DFT results

LaPtBi2 (space group P4/nmm)
functional: r²SCAN+rVV10
cell volume per atom: 27.1 Å³ per atom

Ba2NiPt4Sb3 (space group P-4m2)
functional: r2SCAN
cell volume per atom: 23.1 Å³ per atom

TbZn (space group Pm-3m)
functional: r2SCAN
cell volume per atom: 22.6 Å³ per atom
measured: volume 22.58 Å³/atom (diffraction)

InAu$_{4}$Ba (space group No. 12)
functional: r2SCAN
cell volume per atom: 23.9 Å³ per atom

RuPdZnAl (space group F-43m)
functional: r2SCAN
cell volume per atom: 13.5 Å³ per atom

Rb2NaNpO4 (space group P2/m)
functional: r²SCAN+U
cell volume per atom: 17.2 Å³ per atom

GaCoSc$_{3}$ (space group No. 69)
functional: r2SCAN
cell volume per atom: 18.8 Å³ per atom

YZrAs (space group I4/mmm)
functional: r2SCAN
cell volume per atom: 22.2 Å³ per atom